Calculated properties

formula, space group, theory, result, observed
trigonal Bi2B2O3Te3, P321, r2SCAN+rVV10, theoretical band gap 1.26 eV, -
Mg2Be5Se2I10, P1, r²SCAN, formation energy -0.84 eV/atom, -
BaHgO2, P-31m, HSEsol, formation energy -1.62 eV/atom, -
SnO2, Cm, HSE, volume 13.3 Å³/atom, SnO2 (P42/mnm): volume = 11.92 Å³/atom (diffraction)
Mg3Mn4O8, R-3m, r2SCAN+rVV10, density 4.50 g/cm³; energy above competing phases 53 meV/atom; cohesive energy 5.21 eV/atom, -
Ag2NiMnO4, P2/m, r2SCAN+U, volume 11.8 Å³/atom, -
Mo2Ni3Si, P63/mmc, r²SCAN, density 9.11 g/cm³; cohesive energy 5.33 eV/atom; states at Fermi level 0.71 per eV per atom, -
tetragonal VSiSb, P4/nmm, GGA-PBE, density 6.70 g/cm³; cohesive energy 4.50 eV/atom; states at Fermi level 0.24 per eV per atom, -
tetragonal Hf2Os3IrGe2, P-4m2, r²SCAN, volume 15.5 Å³/atom, -
Sr2FeOsO6, P4/m, r2SCAN+U, largest atomic moment 3.90 μB; magnetisation 0.00 T, -
trigonal LiYSe2, P3m1, HSE, volume 25.3 Å³/atom, -
orthorhombic Ta3OsB3, Cmcm, GGA-PBE, magnetic moment 0.00 μB/atom, -
monoclinic BaPd2Bi2, P2_1/m, r²SCAN, magnetic moment 0.00 μB/atom, -
orthorhombic CsYMgTe2Se, Cmcm, r2SCAN+rVV10, magnetic moment 0.00 μB/atom, -
orthorhombic NaMn2O3, Immm, r²SCAN, density 4.76 g/cm³; energy above competing phases 50 meV/atom; cohesive energy 4.64 eV/atom; states at Fermi level 0.12 per eV per atom, -
tetragonal Ca2MgH4Te, P4/mmm, r²SCAN, magnetic moment 0.00 μB/atom, -
hexagonal Li2CuN, P6/mmm, HSE, theoretical least direct gap 1.10 eV, -
triclinic Fe3O(BO3)2, P-1, r2SCAN+U, volume 12.8 Å³/atom, -
rhombohedral Ra3CoO5, R3c, r2SCAN+U, largest atomic moment 2.95 μB; magnetisation 0.00 T; lead of parallel spins over the best other order -1 meV per magnetic atom, -
tetragonal Bi2CuO4Br, P4/mbm, r2SCAN+rVV10, theoretical band gap 0.71 eV, -
monoclinic Fe2AsS3, Pm, r²SCAN, density 5.51 g/cm³; energy above competing phases 38 meV/atom; cohesive energy 3.92 eV/atom; states at Fermi level 0.07 per eV per atom, -
monoclinic yttrium carbodiimide, C2/m, GGA-PBE, volume 16.7 Å³/atom, -
rhombohedral K3(CO3)F, R-3c, PBE0, theoretical least direct gap 6.45 eV; density 2.47 g/cm³; energy above competing phases 6 meV/atom, -
hexagonal Zr2Mo3B14, P-6m2, r²SCAN, formation energy -0.50 eV/atom, -